Cu3Nb2O8 (space group P-1); HSE06 hybrid DFT (remark: without scattering by spins); lattice thermal conductivity κ_a at 300 K (Boltzmann transport, HSE06 hybrid functional): 7.92 W m-1 K-1; lattice thermal conductivity κ_b at 300 K from HSE06 BTE calculations: 7.59 W m-1 K-1; lattice thermal conductivity along the c axis at 300 K (BTE, HSE06): 4.79 W m-1 K-1; average isotopically pure lattice thermal conductivity at 300 K (BTE, HSE06): 6.57 W m-1 K-1; lattice thermal conductivity along the most conductive direction at 300 K from the Boltzmann transport equation with HSE06: 8.89 W m-1 K-1; vs experiment: thermal conductivity 6.1 W/(m K) (polycrystal, 95% dense, 295 K, xenon flash)
MnFe2TiO6 (space group R-3, #148); r2SCAN+U; volume: 10.5 Å³/atom
BaCuScTeSe2 (space group Cmcm); r2SCAN+rVV10 with independent particles and HSE06's gap, where absorption reaches 1 per μm (remark: by direct transitions alone, 0.97 eV above the indirect gap); photon energy at α = 1 × 10⁴ cm⁻¹: 2.03 eV
Y2Ag7O2Br7Cl2 (space group I4/mmm, #139), gap: HSE06, wavelength: 198, period: 103, width: 31, height: 154; Meep, on r2SCAN with the gap of HSE06; wire-grid polarisation extinction ratio for 198 nm light: 43.5 dB; TM transmittance of the wire-grid polarizer at 198 nm: 28 %
HfW2O8 (hafnium tungstate) (space group P-3m1, #164); HSE06 with spin-orbit coupling where it matters, at 300 K; density of states effective mass of holes calculated with the HSE06 hybrid functional: 14.61 m₀
CrBO3 (space group R-3c), temperature: 300, grain: 20; r2SCAN meta-GGA (remark: without scattering by spins); lattice thermal conductivity along the most conductive direction at 300 K (BTE, r2SCAN): 50.76 W m-1 K-1; r2SCAN-BTE orientationally averaged lattice thermal conductivity at 300 K in the isotopically pure limit: 50.12 W m-1 K-1; lattice thermal conductivity along the a axis at 300 K from the Boltzmann transport equation with r2SCAN: 50.76 W m-1 K-1; b-axis lattice thermal conductivity at 300 K from the Boltzmann transport equation with r2SCAN: 50.76 W m-1 K-1; κ_ph ∥ c (300 K, BTE, r2SCAN): 45.52 W m-1 K-1
(01-18)-oriented HgPoS2 surface (space group R-3m, #166); r2SCAN+rVV10 (remark: perhaps lowered by a distortion); surface formation energy: 0.36 J m⁻²
(110)-oriented BaLaGa3O7 surface (space group Cmm2, #35); r2SCAN meta-GGA; surface formation energy: 1.43 J m⁻²
CsAlSb4 (space group Pnma, #62), temperature: 600, bands: hse06, carriers: electrons, doping: 19; phonons at Γ and the response to a field (r2SCAN+rVV10); zero-frequency dielectric constant ε(0) given to AMSET: 11.3; effective polar phonon frequency in energy units: 13 meV
LaAlN2 (space group P3_121, #152); r2SCAN, of the electrons alone, at long wavelengths; optical anisotropy Δn: 0.071; refractive index n: 2.493
ordered Hg0.75Zn0.25S (space group Pmn2_1, #31); r2SCAN+rVV10; lattice thermal conductivity along the a axis at 300 K from the Boltzmann transport equation with r2SCAN: 0.57 W m-1 K-1; b-axis lattice thermal conductivity at 300 K from the Boltzmann transport equation with r2SCAN: 0.50 W m-1 K-1; κ_ph ∥ c (300 K, BTE, r2SCAN): 0.55 W m-1 K-1; phonon mean free path at which the normalized cumulative κ_L reaches 0.5 (BTE with r2SCAN, T = 300 K): 16.0 nm; r2SCAN-BTE orientationally averaged lattice thermal conductivity at 300 K in the isotopically pure limit: 0.54 W m-1 K-1; four-phonon scattering rate of heat-carrying phonons normalized to their total rate at 300 K (Boltzmann equation, r2SCAN functional): 38.0 %
InO (space group I4/mmm); r2SCAN meta-GGA; enthalpy of formation: -1.55 eV atom⁻¹